Simulation summary

Pt2SnSi (space group Pmc21) | PBE | V/N 18.1 Å^3/atom
rhombohedral AlBPSb (space group R3m), on the lattice of GaBPSb | PBE (remark: without LO-TO splitting) | highest Γ-point phonon frequency 670 1/cm
rock-salt GeC (space group Fm-3m), +3% biaxial strain in the (001) plane, other dimensions held | PBEsol | computed band gap Eg 0.00 eV
trigonal TiSi₂TaC₄ (space group P3m1) | PET-OMAD-S (machine-learned potential) | V/N 11.9 Å^3/atom
cubic SnO₂ (space group Fd3̄m) | LDA | mass per unit volume 2.950 g/cm3 | mean NN distance 1.903 Å | cell parameter a 8.788 Å | mean Sn-site bond distance (CN = 4) 1.903 Å; vs measured: SnO2 (cassiterite, P42/mnm): density = 6.99 g/cm³ (gem-quality mineral)
tetragonal Pb₄SSe₃ (space group P4/mmm) | B3LYP (remark: doubtful: it includes the strain energy of another functional's geometry) | relative energy vs. the Pmm2 polymorph 1.05 meV atom⁻¹
anti-Ruddlesden-Popper Ca₄P₂O | LDA | V/N 20.7 Å^3/atom
monoclinic Al₂S₃ (space group Cc) | PBEsol | electron effective mass m* 0.50 m_e
tetragonal Li₂Be₂CTe (space group P4mm), at 5 GPa | PBE | DOS within ~0.2 eV of EF 0.166 states/eV per atom
trigonal Ga₂AlN₃ (space group P3m1), -1.2% uniaxial strain along [11-20] | LDA | computed lowest direct band-gap energy E_dir 2.606 eV; vs measured: Ga2AlN3 (alloy, P63mc): band gap = 4.09 eV (film, photoluminescence peak)
1T-HfS2 (space group P-3m1), +2.25% shear strain between [1-100] and [11-20] | PET-OMAD-S+D3(BJ) (machine-learned potential) | elastic strain energy 1.819 meV atom⁻¹ | shearing stress 1.292 GPa
monoclinic GaAl₂B₃N₆ (space group Cm) | PBEsol | shortest Ga–neighbor distance in the first coordination shell 1.841 Å | longest Ga–neighbour distance in the first coordination sphere 1.891 Å
CdTe | PBEsol | V/N 34.4 Å^3/atom; vs measured: volume = 34.01 Å³/atom (diffraction)
cubic CoNi₃Si₈ (space group Pm3̄m) | PBE | V/N 13.2 Å^3/atom
high tridymite (SiO₂) | PBE (remark: doubtful) | hole effective mass (harmonic mean over directions) 1.502 m_e
AlSb (space group F-43m), -1.5% biaxial strain in the (001) plane | LDA (remark: without LO-TO splitting) | highest Γ-point phonon frequency 324 1/cm; vs measured: unstrained AlSb (F-43m): highest zone-centre phonon = 319 cm⁻¹ (infrared reststrahlen reflectivity)
cubic MgZn₃S₄ (space group Pm3̄m), at 5 GPa | SevenNet-0 (machine-learned potential) | V/N 16.1 Å^3/atom
tetragonal NbF₅ (space group I4/m) | r2SCAN+D3(BJ) (remark: doubtful) | cell parameter a 6.362 Å
monoclinic W₂MoSi₆ (space group C2/m), +1.5% biaxial strain in the (001) plane, other dimensions held | PET-MAD-S 1.6 (machine-learned potential) | elastic strain energy 9.334 meV atom⁻¹ | mean in-plane stress (negative in compression) 7.182 GPa
InScAsI (space group P-6m2) | rev-vdW-DF2 (remark: doubtful) | DOS within ~0.2 eV of EF 0.406 states/eV per atom
β-Ga2O3 (space group C2/m), -1.2% biaxial strain in the (001) plane | PBEsol | V/N 10.4 Å^3/atom; vs measured: unstrained Ga2O3 (C2/m): volume = 10.44 Å³/atom (273 K, diffraction)
hcp Ni, -1.6% uniaxial strain along [1-100] | PBEsol | lowest ω_opt(Γ) (< 0 if imaginary) 136.7 1/cm
trigonal KAgB₂H₈ (space group P3m1) | PET-OMAD-S (machine-learned potential) | V/N 12.8 Å^3/atom
SnPb2O6 (space group C2/m) | WC | ΔHf -1.12 eV per atom
rhombohedral CuIn (space group R3̄m) | PBEsol | mass per unit volume 8.523 g/cm3 | mean NN distance 2.737 Å | cell parameter a 3.121 Å | length of lattice vector c 12.36 Å | mean Cu-site bond distance (CN = 6) 2.737 Å
monoclinic Mg₂SiMoO₇ (space group Cm) | PBEsol | mean Mg-site bond distance (CN = 6) 2.126 Å
tetragonal In₅P₄As (space group I4̄m2), -0.75% biaxial strain in the (001) plane | GFN1-xTB (tight binding) | V/N 26.7 Å^3/atom
orthorhombic Fe₂Co₃Ni₃ (space group Pmmm) | LDA | magnetic moment 1.41 μB per atom
tetragonal PbGeSe₂ (space group P4mm) | rVV10 | V/N 27.6 Å^3/atom
monoclinic Sn₂Ge₅Se₇ (space group C2/m) | WC | V/N 23.9 Å^3/atom
Ag2Hf2O5 (space group P4/mmm) | MACE-MPA-0 (machine-learned potential) | V/N 15.0 Å^3/atom
orthorhombic TiTaAl₄ (space group Amm2), +2% biaxial strain in the (010) plane | PBE | cell parameter a 4.082 Å | b 3.872 Å | length of lattice vector c 12.49 Å | mass per unit volume 5.663 g/cm3 | mean NN distance 2.744 Å | shortest Ta–neighbor distance in the first coordination shell 2.751 Å